First-principles data

| compound | space group | case | theory | remark | result | experiment |
|---|---|---|---|---|---|---|
| rock salt lanthanum monotelluride | Fm-3m, No. 225 | - | DFT (r2SCAN) | without dispersion, so weakly bound layers or chains may lie too far apart | lattice constant a 6.496 Å | a = 6.429 Å (diffraction) |
| H-covered Si(111) with one adatom bound to each topmost Si | - | etch step (*Si)3Si• + CF3I(g) → (*Si)3SiI + CF3(g) (the dangling bond taking I from CF3I), 1.15 nm² supercell | r2SCAN+rVV10 | this method missed its lab check on barriers; a barrierless path may exist; semilocal DFT tends to lower or remove radicals' barriers | activation barrier (from the adsorbed state) 0.26 eV; transition-state energy (relative to the separated reactants) -0.05 eV; reverse barrier (from the adsorbed products) 0.83 eV; overall barrier (largest rise from any state to a later one, desorption included) 0.26 eV | - |
| gaseous C4H2F5 (SMILES F[C]1CC(F)(F)C1(F)F) | - | - | ωB97M-V//ωB97X-D3(BJ) | not checked against measurements | adiabatic ionization energy 8.82 eV | - |
| amorphous In<sub>2</sub>O<sub>3</sub> | - | O atom (bonded to 4 In; 3.99 Å from the defect) at an O vacancy (charge 0; the missing O was bonded to 3 In; nearest metals In at 1.5 Å, In at 1.8 Å, In at 3.0 Å, In at 3.6 Å and In at 3.7 Å) | DFT (r2SCAN) | such values missed their lab check; a learned potential made the glass | quadrupole coupling C_Q of ¹⁷O -3.11 MHz; field-gradient asymmetry η 0.50 | - |
| Cp adsorbed on Al/Ni-terminated NiAl(110) precovered with 6.4 Al(CH3) per nm² | - | 0.94 nm² surface supercell | RPBE//rev-vdW-DF2 | the same calculation in rev-vdW-DF2 missed its lab check on clean surfaces | formation energy (against CH4(g) and H2(g)) 7.92 eV | - |
| gaseous ZrCp2Me2 | - | name: bis(cyclopentadienyl)dimethylzirconium | ωB97M-V//ωB97X-D3(BJ) | - | change in the cation's energy on relaxing from the neutral's geometry -0.85 eV | - |
| Ni_6 on α-Al<sub>2</sub>O<sub>3</sub>(0001) with 15.3 μ-OH per nm² (hydroxylated surface) | - | unreacted adsorbed state | r2SCAN+rVV10 | this method missed its lab check; the flat form isn't level | energy of the heaped or upright form less the flat-lying form 0.03 eV | - |
| clean tungsten (110) surface | - | reaction [C5H7O2]* + MoO2Cl2 → Cl* + [C5H7O2]MoO2Cl* at a full inhibitor layer of acetylacetone (enol) (bound by Hacac → C5H7O2* + ½ H2; 2.7 per nm²), 1.48 nm² surface unit cell | optB88-vdW//r2SCAN+rVV10 | not checked against measurements | reaction energy (from the separated reactants to the adsorbed products) -0.15 eV | - |
| α-cristobalite SiO<sub>2</sub>(101) slab with single (Q3) silanols at a coverage of 4.9 nm⁻² | - | C atom (in C8H21HfO4; bonded to 2 H, O and C; C-O 1.42 Å, C-C 1.51 Å; one of 3 alike) of reacted Hf(OEt)4 (turned into C8H21HfO4 (with H from the slab, on O)), adsorbate coverage of 0.61 per nm² | PBEsol ΔSCF on r2SCAN+rVV10 geometries | not checked against measurements; other products may be lower | core-level C 1s binding-energy shift (relative to C bonded to 2 H, O and C in gaseous Hf(OEt)4) -0.50 eV | - |
| gaseous tBu-dad | - | name: 1,4-di-tert-butyl-1,4-diazabutadiene | ωB97X-D3(BJ) | - | zero-point energy 7.868 eV | - |
| 4-atom ruthenium cluster on the bare (0001) face of β-Si<sub>3</sub>N<sub>4</sub> | - | best structure from the search, no reaction with the substrate | rev-vdW-DF2 | the same calculation in r2SCAN+rVV10 missed its lab check; the surface is metastable, as it has a lower form | binding energy per atom against isolated adatoms (positive if bound) 0.38 eV; energy per atom relative to the bulk metal 1.20 eV; binding energy per atom against free atoms (positive if bound) 5.96 eV; energy to split into adsorbed clusters of 2 and 2 atoms 0.34 eV | - |
| intermetallic SrAuIn | Pnma, No. 62 | crystal structure from r2SCAN, cell edges b, a, c in order of increasing length | DFT (PBEsol) | - | mean Fermi velocity 5.53 ×10⁵ m/s | - |
| the reaction Ti(NH)Cl3* → Ti(NH)Cl2* + Cl* on N/Ti-terminated TiN(100) | - | - | rev-vdW-DF2 | - | Ti-Cl distance in the transition state (breaking bond) 3.85 Å; magnitude of the transition state's imaginary frequency (rigid slab) 52 cm-1; net Bader charge on the adsorbate in the transition state -1.15 e; zero-point correction to the forward barrier -0.02 eV | - |
| HfO<sub>2</sub>(-111) (monoclinic, hydroxylated, 2.3 terminal OH nm⁻² + 2.3 bridging OH nm⁻²) | - | surface Hf atom (bonded to 6 O, and to O of the adsorbate; 1.9 Å below the adsorbate-free surface's top heavy atom; one of 2 alike) beside intact adsorbed CoCp(CO)2, adsorbate coverage of 0.76 per nm² | r2SCAN on r2SCAN+rVV10 geometries | a bond of the surface opens; less sure, as electrons probably drifted into a level that the hole pulls down | Bader charge of Hf (with the core hole, counting its charge) 2.79 e | - |
| bare Ag(111) substrate | - | ordered monolayer of the thiol C10H5F17S (R-SH → RS* + ½ H2, R = 1H,1H,2H,2H-perfluorodecyl), 3.47 molecules per square nanometre, with 1 in the computational cell | optB88-vdW on rev-vdW-DF2 geometries | not checked against measurements; noisy by about 0.05 eV | work function of the uncoated surface 4.77 eV | - |
| P63mc 4H-SiC with 6.25% Ge occupancy of the C sublattice (3.0×10²¹ cm⁻³) | - | neutral dopant in a periodic supercell, hexagonal site with 4 Si neighbors, undoped r2SCAN lattice parameters, 3m site symmetry, without SOC | TASK on r2SCAN geometries | not checked against measurements; another form is close in energy, and other methods may prefer it | number of free carriers per dopant in the host's bands 0.00 | - |
| amorphous In-Ga-Zn oxide (In:Ga:Zn = 2:1:1) | - | Ga atom (bonded to 5 O; to 4 O without the defect; 2.57 Å from the defect) at interstitial H (charge -1; as a hydroxyl; nearest metals In at 2.5 Å, Zn at 2.6 Å, Ga at 2.6 Å, In at 2.6 Å and In at 3.0 Å) | HSE06 on r2SCAN geometries | such values missed their lab check; a learned potential made the glass; it may ionize in a larger cell; metals trap two of the electrons, and in HSE06 such forms are almost never as stable as charge +1; includes a lasting rearrangement of the glass | quadrupole coupling C_Q of ⁷¹Ga 16.7 MHz | - |
| otherwise H-covered Si(001)-2×1, with one P atom in the nearest like top site that isn't bonded to the site | - | reaction SiH2Cl2(g) → SiH2Cl* + Cl* (dissociative adsorption) at the two atoms of one dimer (bare Si and bare Si), no H on P, 2.36 nm² cell | r2SCAN+rVV10 | - | zero-point correction to the activation barrier (from the adsorbed state) -0.01 eV; zero-point correction to the transition-state energy (relative to the separated reactants) 0.00 eV; zero-point correction to the adsorption energy before reaction 0.01 eV; zero-point correction to the reaction energy (from the separated reactants to the product) 0.02 eV | - |
| amorphous InGaZnO<sub>4</sub> | - | Zn atom (bonded to 4 O; 2.52 Å from the defect) at an O vacancy holding two H (charge +2; as one H on metal and a hydroxyl; the missing O was bonded to 3 In and 1 Ga; nearest metals In at 2.1 Å, In at 2.2 Å, Ga at 2.3 Å, In at 2.4 Å and Ga at 3.4 Å) | HSE06 on r2SCAN geometries | such values missed their lab check; a learned potential made the glass | quadrupole coupling C_Q of ⁶⁷Zn 16.3 MHz | - |
| the gas-phase dissociation ZnEt(SiMe3)⁻ → Zn(SiMe3)⁻ + C2H5 | - | - | ωB97M-V//ωB97X-D3(BJ) | not checked against measurements; the ion is at best metastable | dissociation energy at 0 K 1.62 eV | - |
| polar orthorhombic (Pca21) ZrO2 with Ba on 3.12% of the cation sites and compensating vacancies on 1.56% of the O sites | - | stress-free, one quasi-random Zr31BaO63 cell, uniform polarization reversal with oxygen crossing the cation planes, through Pbcm | r2SCAN+rVV10 | not checked against measurements | switching barrier 125.4 meV per formula unit; energy of the reversed state relative to the start, with the dopants left in place -0.1 meV per formula unit; spontaneous polarization (half the charge switched along c) 63.4 μC/cm² | - |
| amorphous In-Ga-O (In:Ga = 1:1) | - | - | DD-PBE0 | a learned potential made the glass | electronic dielectric constant 3.63 | - |
| H atom loss from gaseous BH(NH<sub>2</sub>) to form B(NH<sub>2</sub>) | - | - | r2SCAN-D4//ωB97X-D3(BJ) | not checked against measurements | bond dissociation energy at 0 K 3.28 eV | - |
| native oxide of molybdenum, modeled as amorphous MoO<sub>3</sub> with 4.1 OH per nm² | - | reaction O-H* + Hf(NMe2)4 → O-Hf(NMe2)3* + HNMe2 (Hf(NMe2)4 = tetrakis(dimethylamido)hafnium) at a full inhibitor layer of aniline (bound by aniline + OH* → C6H6N* + H2O; 2.7 per nm²), 1.46 nm² surface unit cell | rev-vdW-DF2//r2SCAN+rVV10 | not checked against measurements; a structure isn't fully relaxed; one patch of a glass that a learned potential made | reaction energy (from the separated reactants to the separated products) -1.70 eV | - |
| gas-phase reaction Ti(NHtBu)(NMe2)3 → Ti(NH2)(NMe2)3 + Me2C=CH2 | - | - | PBE0-D3(BJ) | not checked against measurements | activation enthalpy at 298 K (one step) 275.1 kJ/mol; activation entropy at 298 K and 1 bar (one step) -4 J/(mol K) | - |
| Rh(C2H4)2(acac) adsorbed on Rh(211) | - | acac: acetylacetonate | rev-vdW-DF2 | - | shortest bond from adsorbate Rh to surface Rh 2.72 Å; shortest bond from adsorbate C to surface Rh 2.19 Å; shortest bond from adsorbate H to surface Rh 1.84 Å; shortest bond from adsorbate O to surface Rh 2.07 Å; longest Rh-C bond length within the adsorbate 2.19 Å; longest C-C bond length within the adsorbate 1.51 Å | - |
| oxygen vacancy (V_O) in amorphous indium gallium zinc oxide with In:Ga:Zn = 1:4:1 | - | N = 174 atoms, sample 8 | r2SCAN + transition-state theory | a learned potential made the glass; not checked against measurements | activation energy of the defect's diffusivity (charge +2, 100 to 400 °C) 1.07 eV; log10 of the diffusivity's Arrhenius prefactor in cm²/s (charge +2, 100 to 400 °C) -1.7 | - |
| planar-constrained hexagonal h-AlN with 8.33% of the cations replaced by Mg and 8.33% by Ti | - | pinned to the wurtzite polymorph's (0001) surface mesh, biaxial in-plane strain of 0%, cation disorder from a single Al<sub>40</sub>Mg<sub>4</sub>Ti<sub>4</sub>N<sub>48</sub> SQS | r2SCAN+rVV10 | - | effective coordination number of N 3.7; mean bond length of N 1.849 Å | - |
| the reaction Ru(Cp)* + H* → Ru* + CpH* on Ru/Si-terminated CsCl-type RuSi(110) | - | - | harmonic transition-state theory on rev-vdW-DF2 | this method missed its lab check on barriers; the saddle is only one stage's, and another may be higher; DFT didn't follow the whole path | log10 of the forward rate constant in s⁻¹ (200 °C, per site at unit coverages) -18.5; log10 of the forward rate constant in s⁻¹ (300 °C, per site at unit coverages) -13.1; log10 of the forward rate constant in s⁻¹ (400 °C, per site at unit coverages) -9.4; log10 of the backward rate constant in s⁻¹ (300 °C, per site at unit coverages) 0.7 | - |
| negative-ion formation pathway Bi(NH<sub>2</sub>) + e⁻ → NH<sub>2</sub>⁻ + Bi in the gas phase | - | - | ωB97M-V//ωB97X-D3(BJ) | not checked against measurements | thermochemical threshold energy at 0 K 1.40 eV | - |
| gaseous BEt3⁺ | - | doublet, cation of: triethylborane | ωB97X-D3(BJ) | - | zero-point energy 5.376 eV | - |
| the Σ19 (116)[1-10] symmetric tilt grain boundary in bcc Fe | - | - | DFT (r2SCAN) | r2SCAN probably overstates its magnetism | shortest Fe-Fe distance 2.36 Å | - |